DFT results

When CsRbSe (P4/nmm) (1 + 1 superlattice) is calculated with r²SCAN (remark: doubtful), the hole mass (harmonic mean over directions) is 2.457 m_e.

When zinc-blende AlP (F-43m) is calculated with GLLB-SC, the hole mass (harmonic mean over directions) is 0.390 m_e.

Measurements on ZnO (P63mc) find a hole mass of 0.59 m_e (wurtzite, single value). We ran PBEsol+D3(BJ) on zinc monoxide and found that its hole mass (harmonic mean over directions) is 0.374 m_e.

When ordered BaTe0.5Se0.5 (P4/nmm, No. 129) (superlattice, 4/4 stacking) is calculated with GGA-PBE, the hole mass (harmonic mean over directions) is 0.398 m_e.

We ran revPBE on Al2GaInP4 (P-4m2, No. 115) (superlattice, 1/1 stacking) and found that its hole mass (harmonic mean over directions) is 0.267 m_e.

We ran revPBE on B2AsSb (R3m, No. 160) and found that its hole mass (harmonic mean over directions) is 0.227 m_e.

We ran PW91 on lithium bismuthate (R-3c, No. 167) (remark: doubtful) and found that its hole mass (harmonic mean over directions) is 3.081 m_e.

We ran GGA-PBEsol on BaSrZrTiO6 (Pm) (1 + 1 superlattice) (remark: doubtful) and found that its hole mass (harmonic mean over directions) is 1.343 m_e.

When KLaTi2O6 (Pmm2) is calculated with GGA-PBEsol (remark: doubtful), the hole mass (harmonic mean over directions) is 1.186 m_e.

We ran r²SCAN on Ge2SnSiO8 (P1) (1 + 1 superlattice) and found that its hole mass (harmonic mean over directions) is 3.362 m_e.

When Bi2LiNaTe4 (I-4m2, No. 119) (superlattice, 1/1 stacking) is calculated with r2SCAN+rVV10 (remark: doubtful), the hole mass (harmonic mean over directions) is 0.605 m_e.

We ran GGA-PBEsol on SnCsBr2Cl (P4/mmm, No. 123) (remark: doubtful: the gap is so narrow that the bands may be inverted) and found that its hole mass (harmonic mean over directions) is 0.031 m_e.

We ran GGA-PBE on ordered Al0.5Ga0.5N (P3m1, No. 156) (superlattice, 3/3 stacking) and found that its hole mass (harmonic mean over directions) is 0.650 m_e.

We ran mBJ on LaAl2SbO6 (P4/mmm, No. 123) (superlattice, 2/2 stacking) and found that its hole mass (harmonic mean over directions) is 0.917 m_e.

When Ta2CuLiO6 (R-3, No. 148) (superlattice, 2/2 stacking) is calculated with GGA-PBE, the hole mass (harmonic mean over directions) is 2.411 m_e.

We ran GLLB-SC on CdHgS2 (Pmn21) and found that its hole mass (harmonic mean over directions) is 0.257 m_e.

When ordered Al0.5Ga0.5P (P-4m2, No. 115) (superlattice, 4/4 stacking) is calculated with GGA-PBEsol, the hole mass (harmonic mean over directions) is 0.308 m_e.

When ZnCdSeTe (Pmm2) (1 + 1 superlattice) is calculated with GGA-PBEsol, the hole mass (harmonic mean over directions) is 0.145 m_e.

We ran r2SCAN+D3(BJ) on In3GaTeSeS2 (P3m1) (2 + 2 superlattice) and found that its hole mass (harmonic mean over directions) is 0.334 m_e.

When Zn2Mg2S2SeTe (Pm, No. 6) (superlattice, 1/1 stacking) is calculated with GGA-PBE, the hole mass (harmonic mean over directions) is 0.468 m_e.

Experiment gives CuGaS2 (I-42d) a hole mass of 0.69 m_e (single crystal, Hall-effect analysis). We ran r²SCAN on chalcopyrite copper thiogallate and found that its hole mass (harmonic mean over directions) is 0.428 m_e.

When Mo2TeSSe2 (R3m) (1 + 1 superlattice) is calculated with LDA (VWN), the hole mass (harmonic mean over directions) is 0.896 m_e.

We ran GGA-PBE on MgZnTe2 (P-4m2) and found that its hole mass (harmonic mean over directions) is 0.293 m_e.

When Ga3In3P2As2Sb2 (Pmn21, No. 31) (superlattice, 2/2 stacking) is calculated with r²SCAN (remark: doubtful: the gap is so narrow that the bands may be inverted), the hole mass (harmonic mean over directions) is 0.066 m_e.

When PtZrGe (F-43m, No. 216) is calculated with GGA-PBEsol, the hole mass (harmonic mean over directions) is 0.392 m_e, the shear modulus (Hill average) is 64.68 GPa, the Young's modulus (Hill average) is 170.8 GPa, the elastic constant C11 is 223.2 GPa, the elastic constant C12 is 126.3 GPa and the elastic constant C44 is 78.54 GPa.

When HfGeZr2O8 (P1) (2 + 2 superlattice) is calculated with GGA-PBE (remark: doubtful), the hole mass (harmonic mean over directions) is 2.577 m_e.

When H2CaCdO2Cl2 (P3m1, No. 156) (superlattice, 1/1 stacking) is calculated with GGA-PBE (remark: doubtful), the hole mass (harmonic mean over directions) is 1.694 m_e.

We ran mBJ on Cd4S2TeSe (Pm, No. 6) (superlattice, 1/1 stacking) and found that its hole mass (harmonic mean over directions) is 0.449 m_e.

We ran GGA-PBEsol on delafossite ScAgO2 (R-3m) (remark: doubtful) and found that its hole mass (harmonic mean over directions) is 0.627 m_e.

We ran PBE+D3(BJ) on 3R-MoSSe and found that its hole mass (harmonic mean over directions) is 0.765 m_e.

When ordered KCl0.5Br0.5 (R-3m, No. 166) is calculated with GGA-PBE (remark: doubtful), the hole mass (harmonic mean over directions) is 1.840 m_e.

When MoTeSe (P63mc, No. 186) is calculated with GGA-PBE, the hole mass (harmonic mean over directions) is 1.053 m_e.